Formula; Symmetry; Case; Theory; Computed E_g [eV]; observed
cubic perovskite SrFeO3; Pm-3m; -1.5% biaxial strain in the (110) plane; hybrid DFT (HSE06); 0.00; SrFeO3 (Pm-3m): band gap 0.0 eV (film, ellipsometry)
ceria (CeO2); Fm-3m; -1.5% uniaxial strain along [001]; DFT-PBEsol; 1.95; unstrained CeO2 (Fm-3m): band gap 3.15 eV
GaSe; C2/m; -; r2SCAN+D3(BJ); 1.74; GaSe (layered): band gap 2.05 eV
tetragonal caesium tin iodide (CsSnI3); I4/mcm, no. 140; -; hybrid DFT (HSE06); 0.89; -
orthorhombic P2O; Pnma, no. 62; -; HSE06+D3(BJ); 0.00; -
cubic MgCd3 intermetallic; Pm-3m, no. 221; -; SCAN; 0.00; MgCd3 (DO_19, P63/mmc): band gap 0 eV (a metal, no gap)
monoclinic K3GeSe3; C2/m, no. 12; -1.2% biaxial strain in the (010) plane; GW (G₀W₀@r2SCAN); 3.72; -
orthorhombic Al5PAsSb3; Imm2, no. 44; at 3 GPa; evGW0@r2SCAN; 1.65; -
monoclinic Sn2OBr2; C2/m, no. 12; -; hybrid DFT (HSE06); 3.01; -
Mg2Y2LuIn; P-3m1; -; BLYP; 0.00; -
SrPt2Au3; P6/mmm; -; DFT (LDA); 0.00; -
cubic YLaPdCu intermetallic; F-43m, no. 216; on the lattice of YScPdCu; DFT-PBEsol; 0.00; -